InAlSeTe (space group P3m1), -0.8% biaxial strain in the (0001) plane; rev-vdW-DF2; cell volume per atom: 30.1 Å^3/atom
wurtzite ZnO (space group P63mc), +0.75% uniaxial strain along [11-20]; DFT-PBEsol; cell volume per atom: 11.8 Å^3/atom; vs lab value: unstrained ZnO (P63mc): volume 11.90 Å³/atom (293 K, diffraction)
tetragonal NbP (space group #109), (100) biaxial strain, ε = +1%; DFT-PBEsol; cell volume per atom: 15.7 Å^3/atom
InGa2As2Sb (space group P3m1), -2.4% uniaxial strain along [1-100]; MACE-MPA-0 (machine-learned potential); cell volume per atom: 27.6 Å^3/atom
tetragonal KNaLi2Se2 (space group #99), (001) biaxial strain, ε = -1%; PBE+D3(BJ); cell volume per atom: 21.2 Å^3/atom
BaSrNb2O6 (space group Fm-3m), +0.5% biaxial strain in the (001) plane; DFT (LDA); cell volume per atom: 13.0 Å^3/atom
hexagonal ZnTe (space group #194); PET-OMat-S (machine-learned potential); cell volume per atom: 24.2 Å^3/atom; vs lab value: ZnTe (F-43m): volume 28.22 Å³/atom (diffraction)
orthorhombic Ga3AlPAs3 (space group #38), [010] axis strained uniaxially by -1.6%; DFT-PBE; cell volume per atom: 22.7 Å^3/atom
orthorhombic CuZnAlSb2 (space group #47); PBE+D3(BJ); cell volume per atom: 21.1 Å^3/atom
monoclinic Sc2InGaO6 (space group #8); DFT-PBEsol; cell volume per atom: 11.8 Å^3/atom
tetragonal BaMgHfZrO6 (space group #82); DFT-r2SCAN; cell volume per atom: 13.2 Å^3/atom
cubic CdZn3Te4 (space group #215); PET-MAD-S 1.6 (machine-learned potential); cell volume per atom: 30.1 Å^3/atom